First-principles data

formula  space group  case  method  theoretical lowest direct band-gap energy E_dir [eV]  measured
GaIn3Se2Te2  -  ultrathin sheet, -1% in-plane uniaxial strain perpendicular to the shortest lattice vector  HSE06 hybrid DFT  2.101  -
sodium metaniobate  Pna2_1, orthorhombic  +3% biaxial strain parallel to (001)  PBE0@PBE  5.178  unstrained NaNbO3 (Pbcm): smallest direct gap = 4.45 eV (295 K, spectroscopic ellipsometry)